Calculations on Ca$_{2}$NCl [R$\bar{3}$m] with RPA@r2SCAN yield a formation energy from the elements of -1.7 eV/atom.

With PET-OMAD-S (machine-learned potential), we obtain for Mo$_{3}$Ru$_{5}$ [P$\bar{6}$m2] a C$_{44}$ of 106.4 GPa, a ν (Hill average) of 0.337, a speed of sound (longitudinal, polycrystalline) of 6.135 km/s, a S-wave velocity of the polycrystalline material of 3.043 km/s and a Debye temperature derived from elastic moduli of 421.3 K.

With r2SCAN meta-GGA, we obtain for SiTeS [I2$_{1}$2$_{1}$2$_{1}$] a hole conductivity effective mass (directional harmonic mean) of 0.736 m₀, a Voigt–Reuss–Hill shear modulus of 16.73 GPa, an E$_{Hill}$ of 40.46 GPa, a highest zone-center phonon frequency of the computed cell of 503.1 cm-1, a ΔE$_{mix}$ vs. I$\bar{4}$2d SiS$_{2}$ and I$\bar{4}$2d SiTe$_{2}$ of 39.32 meV atom⁻¹ and a ν (Hill average) of 0.209.

With r2SCAN+D3(BJ), we obtain for W$_{3}$MoS$_{3}$Se$_{5}$ [P3m1] (under 3 GPa) an atomic volume of 19 Å^3/atom.

Calculations on Al4SbPBi2 [I-4] with MVS yield a theoretical VBM–CBM gap of 1.4 eV.

With PET-OMat-S (machine-learned potential), we obtain for NbTi$_{2}$C$_{2}$N [Amm2] a bulk elastic modulus of 233 GPa.

Measurements on CoC2N2S2 (C2/m) at ambient pressure find an ordered moment of 3.018 μB (for Co, 1.5 K, powder neutron diffraction). Calculations on CoC2N2S2 [C2/m] (at 2 GPa) with r2SCAN+rVV10 yield a highest spin moment of any atom of 2.458 μB.

With r2SCAN+D3(BJ), we obtain for YLuPBiO$_{8}$ [I$\bar{4}$m2] (remark: doubtful) a hole conductivity effective mass (directional harmonic mean) of 6.364 m₀.

With r2SCAN meta-GGA, we obtain for Mg$_{3}$ZnO$_{4}$ [Imm2] (under 4 GPa) an atomic volume of 11 Å^3/atom.

With vdW-DF-cx, we obtain for H$_{2}$Hg$_{2}$O$_{3}$ [P$\bar{3}$m1] (with the lattice vectors of H$_{2}$Cd$_{2}$O$_{3}$) a lowest zone-center optical phonon frequency (negative if imaginary) of -269.0 cm-1.

With HSE06 hybrid DFT, we obtain for Sc$_{5}$Co$_{4}$Ni [P4/mmm] (+2.4% [100] uniaxial strain, lateral dimensions fixed) (remark: doubtful: the cells may be in different spin or electronic states, so their differences needn't come from the stated change) a DOS within ~0.2 eV of E$_{F}$ of 0.375 states/eV per atom, a spin polarization P close to the Fermi level of 3.92 %, a highest spin moment of any atom of 1.529 μB and a strain energy E$_{s}$ of 6.044 meV atom⁻¹.

With r2SCAN meta-GGA, we obtain for Ba3La4O9 [R32] a formation energy from the elements of -3.3 eV/atom.

With MACE-MPA-0 (machine-learned potential), we obtain for NaTlS [P3m1] a bulk elastic modulus of 15 GPa.

With BEEF-vdW, we obtain for TaMoCuPt [Pmmm] a DOS within ~0.2 eV of E$_{F}$ of 0.967 states/eV per atom and a Fermi velocity averaged over the Fermi surface of 3.646 10⁵ m/s.

Calculations on HgScAu2Si2 [P-6m2] with DFT-LDA yield a DOS within ~0.2 eV of E$_{F}$ of 0.312 states/eV per atom.

With HSE12, we obtain for PbSi$_{7}$C$_{8}$ [F$\bar{4}$3m] a theoretical lowest direct band-gap energy E$_{dir}$ of 2.560 eV.